Simulation summary

HSE06 gives ordered Mg<sub>0.8</sub>Zn<sub>0.2</sub>Se<sub>0.2</sub>Te<sub>0.8</sub> (I-4m2, #119) a calculated smallest direct gap of 2.750 eV. r²SCAN-L predicts that V2CrRuN4 (P3m1) (-3.6% uniaxial strain along [1-100]) has a density of states within about 0.2 eV of the Fermi level of 0.612 states/eV per atom. LDA predicts that CH<sub>2</sub>Br<sub>2</sub> (C2/c, #15) has a mean electron mass of 0.73 m_e. optB88-vdW predicts that Pt<sub>2</sub>PdSe<sub>6</sub> (P-31c, #163) (remark: doubtful: it includes the strain energy of another functional's geometry) has an energy of formation of -0.3 eV/atom. Experiment gives PbSe0.5Te0.5 (alloy, Fm-3m) a band gap of 0.3 eV (300 K, optical gap). HSEsol predicts that ordered PbSe<sub>0.5</sub>Te<sub>0.5</sub> (Imma, #74) has a calculated band gap of 0.5 eV. RPA@r²SCAN gives BaCa3O4 (Pm-3m) an energy of formation of -2.9 eV/atom. r2SCAN predicts that Au2CuIn (P4/mmm) (on the lattice of Ni2CuIn) (remark: doubtful) has a mean Fermi velocity of 13.30 10⁵ m/s. TPSS gives Pb<sub>7</sub>SiC<sub>4</sub> (P3m1, #156) (P = 8 GPa) a calculated band gap of 0.0 eV. As measured, TaNO (P21/c) at ambient pressure has a volume of 10.66 Å³/atom (diffraction). SevenNet-0 (machine-learned potential) predicts that β-TaNO (P = 15 GPa) has a volume of 10 Å³/atom. r2SCAN predicts that Ag<sub>3</sub>VSSe<sub>3</sub> (R3m, #160) has a volume of 29 Å³/atom. HSEsol gives XA-type Fe<sub>2</sub>CoSi a calculated band gap of 0.0 eV. r²SCAN+D3(BJ) gives C<sub>2</sub>H<sub>6</sub>Cl<sub>5</sub>TaTe (Cmc2<sub>1</sub>, #36) a longest distance from H to its first shell of neighbours of 1.087 Å. PBEsol gives CuAu<sub>5</sub>Ga<sub>2</sub>Bi<sub>2</sub> (P3m1, #156) a density of states within about 0.2 eV of the Fermi level of 0.355 states/eV per atom. r2SCAN predicts that Ba<sub>2</sub>LaBiO<sub>6</sub> (C2/m, #12) has a volume of 17 Å³/atom. HSE06 gives SiBi<sub>4</sub>Te<sub>7</sub> (P-3m1, #164) (ε<sub>biax</sub> = -1.5% in the (0001) plane) a calculated smallest direct gap of 1.022 eV. MACE-MPA-0 (machine-learned potential) gives FePt<sub>2</sub>Ni<sub>6</sub> (C2/m, #12) a shear modulus (Hill average) of 83.96 GPa, a Young's modulus (Hill average) of 223.0 GPa, a Poisson's ratio (Hill average) of 0.328, a longitudinal speed of sound in a polycrystal of 5.226 km/s, a transverse speed of sound in a polycrystal of 2.643 km/s and an elastic Debye temperature of 382.6 K. PET-OMat-S+D3(BJ) (machine-learned potential) predicts that ordered MoS<sub>0.5</sub>Se<sub>1.5</sub> (P3m1, #156) (ε<sub>biax</sub> = +3% in the (0001) plane) has a lowest optical phonon at the zone centre (negative if imaginary) of 26.72 cm⁻¹. r2SCAN predicts that orthorhombic LaInO<sub>3</sub> (ε<sub>biax</sub> = +1.2% in the (001) plane) has a longest distance from La to its first shell of neighbours of 2.989 Å and a strain normal to the (001) plane of -1.205 %. vdW-DF gives C<sub>7</sub>H<sub>8</sub>N<sub>4</sub>Te (P2<sub>1</sub>, #4) (ε<sub>biax</sub> = -2% in the (010) plane) a calculated smallest direct gap of 1.601 eV. MS-B86bl predicts that HfCr<sub>2</sub>N (Cmmm, #65) has a density of states within about 0.4 eV of the Fermi level of 0.875 states/eV per atom. r²SCANh gives Lu<sub>2</sub>GeTe (I-42d, #122) (using the In<sub>2</sub>GeTe cell parameters) a calculated band gap of 0.9 eV. MS-PBEl gives MnPdP (Pmmn, #59) (parallel spins) a calculated band gap of 0.0 eV. HSE06 gives Pb<sub>2</sub>HgSTe<sub>2</sub> (I4/mmm, #139) (P = 4.5 GPa) a density of states within about 0.2 eV of the Fermi level of 0.066 states/eV per atom. PBEsol predicts that ordered In<sub>0.5</sub>Al<sub>0.5</sub>BP<sub>2</sub> (I-42m, #121) has a hole mass (harmonic mean over directions) of 0.271 m_e, a shear modulus (Hill average) of 65.52 GPa, a Young's modulus (Hill average) of 163.5 GPa, an elastic constant C11 of 154.8 GPa and an elastic constant C12 of 80.16 GPa.